Calculated properties

According to r²SCAN, VW2S4 [C2/m] has a volumetric mass density of 7.830 g/cm3, an average nearest-neighbor distance of 2.427 Å, a lattice parameter a of 13.11 Å, a cell length b of 3.253 Å, a lattice parameter c of 5.922 Å and a lattice angle β of the conventional cell of 113.3 °.
According to PBEsol+D3(BJ), GaSeI [P21/m] (remark: doubtful: it relaxed to a cell whose proportions differ from the given one's by over 8%) has a bulk elastic modulus of 22 GPa.
At the r²SCAN level, LT-ZrMo2O8 (+1% [001] uniaxial strain) shows a lattice parameter a of 5.899 Å, a cell length b of 7.309 Å, a lattice parameter c of 9.286 Å, a volumetric mass density of 3.410 g/cm3, an average nearest-neighbor distance of 1.783 Å and a shortest Mo–neighbor distance in the first coordination shell of 1.691 Å. Experiment gives ZrMo2O8 (Pmn21) a = 5.879, b = 7.329, c = 9.13 Å (295 K, powder X-ray diffraction, on the paper's own axes). Experiment gives unstrained ZrMo2O8 (phase not stated) a density of 3.9 g/cm³.
According to r²SCAN, ordered CsGeTe0.5Se0.5S2 [P1] has an average high-frequency dielectric constant of 4.071 and a directionally averaged long-wavelength refractive index of 2.018.